First-principles data

r²SCAN run on Ni7Pt5 [P2], (13-1) surface (remark: on the second side of (13−1), S next to Ni and Pt, H to Pt) finished: energy of H2S's fragments side by side in r2SCAN = -1.78 eV
r²SCAN run on ScRhAl5 [P4/mmm] finished: volume = 17 Å³ per atom
r²SCAN run on AgMgGaTe3 [C2221] finished: net magnetic moment = 0.0 μB per atom
r²SCAN run on Y3FeGe3 [C2/m] finished: density = 6.07 g/cm³, energy above competing phases = 38 meV/atom, cohesive energy = 4.89 eV/atom, states at Fermi level = 0.42 per eV per atom
r²SCAN run on HfGe [Fm-3m] finished: volume = 20 Å³ per atom
r²SCAN run on DyGa3 [Pm-3m] finished: volume = 19 Å³ per atom [experimental value: volume 19.48 Å³/atom (diffraction)]
HSE06, as a correction to r2SCAN+rVV10 run on CsTmHgS3(010) surface [Cmcm] (remark: 4f levels left out) finished: ionisation energy by HSE06 = 3.61 eV, electron affinity by HSE06 at the most stable face = 0.55 eV
r²SCAN run on Sc2GeSe4 [Fd-3m], (311) surface finished: surface energy = 0.5 J/m²
r2SCAN+rVV10 run on CuBS2 [I-42d] finished: volume = 14 Å³ per atom
r²SCAN run on MAX-phase V2GeC(10-12) surface finished: work function = 3.8 eV
DD-RSH-CAM with spin-orbit coupling run on Na2PdO2 [Immm] finished: calculated band gap = 4.8 eV
r²SCAN run on Ta4CoGe [P4/mcc] finished: volume = 16 Å³ per atom
r²SCAN run on Gd2MgIr2 [Immm] finished: shear modulus = 34 GPa, Young's modulus = 93 GPa
r2SCAN+rVV10 run on pyrolusite (manganese dioxide) finished: net magnetic moment = 0.0 μB per atom
HSE06 with spin-orbit coupling where it matters, at 300 K run on ZnGaPS [R3m] finished: density-of-states mass of the holes in HSE06 = 0.61 mₑ
r2SCAN+rVV10 run on lithium orthothioborate [Pnma] finished: calculated band gap = 3.4 eV
a hybrid's calculation of manganese's light (HSE06 ΔSCF on r2SCAN+U's structure, scaled to measurement) run on double perovskite La2MgGeO6 finished: energy of Mn²⁺'s emission = 1.586 eV
r²SCAN run on gold finished: density = 18.65 g/cm³, energy above competing phases = 2 meV/atom, cohesive energy = 3.42 eV/atom, states at Fermi level = 0.27 per eV per atom [experimental value: density 19.3 g/cm³ (fc cubic, 293 K), cohesive energy 3.81 eV per atom (fcc)]
band alignment in G0W0 (on r2SCAN's bands) run on LiSi2N3(110) surface [Cmc2_1], atoms: as cut finished: ionisation energy by G0W0 = 6.88 eV, electron affinity by G0W0 = -0.55 eV
r2SCAN+rVV10 run on ordered Hg0.25Zn0.75S(100) surface [P-43m] finished: surface energy = 0.8 J/m²
r²SCAN run on Ca6Pd5 [C2/m] finished: bulk modulus = 45 GPa
r²SCAN run on AgSc8In7F48 [R-3] (remark: the magnetic order is undecided) finished: largest atomic moment = 1.02 μB, magnetisation = 0.02 T, lead of parallel spins over the best other order = 0.0 meV per magnetic atom
r²SCAN run on CsLi2P [Pmmn] finished: net magnetic moment = 0.0 μB per atom
r2SCAN+D4 run on α-molybdenum(VI) oxide finished: density = 4.76 g/cm³, energy above competing phases = 26 meV/atom [experimental value: density 4.7 g/cm³ (298 K)]
r²SCAN run on dimanganese arsenide [P4/nmm] finished: volume = 16 Å³ per atom [experimental value: volume 14.86 Å³/atom (diffraction)]
r2SCAN+rVV10 run on Ba3Sn4Bi [I4/mcm] (remark: with most of the surface rearranged) finished: elongation of the equilibrium shape = 1, flatness of the equilibrium shape = 1.049, share of the equilibrium shape on its main form of face = 42 %, formation energy of a 5 nm particle = -0.638 eV per atom
r2SCAN+rVV10 run on MoSi2-type Ti2Zn [I4/mmm] finished: density = 5.60 g/cm³, energy above competing phases = -5 meV/atom, cohesive energy = 4.02 eV/atom, states at Fermi level = 0.89 per eV per atom
r²SCAN run on Ag3Au7(510) surface [C2/m] finished: surface energy = 0.9 J/m²
r2SCAN+rVV10 run on Al2Te3 [Cc] finished: formation energy = -0.5 eV per atom [experimental value: Al2Te3 (phase not stated): formation enthalpy -78 kcal/mol (298 K, combustion microbomb calorimetry)]
the study of doping limits (r2SCAN, against HSE06's band edges) run on ordered InAs0.25P0.75 [I-42m] finished: p-type doping limit above the valence-band top = -0.45 eV, n-type doping limit below the conduction-band bottom = -1.04 eV, higher doping limit = -0.45 eV
r²SCAN run on Zr3Ni6Al2 [Im-3m], interstitial Co finished: binding energy of one added Co atom = -0.05 eV, volume that one added Co atom takes up = 11.7 Å³, change of the cell's net moment with one Co atom added = 0.00 μB
r2SCAN+U+rVV10 run on vanadyl molybdate(001) surface [P4/n] finished: adsorption energy of H on an anion = -0.44 eV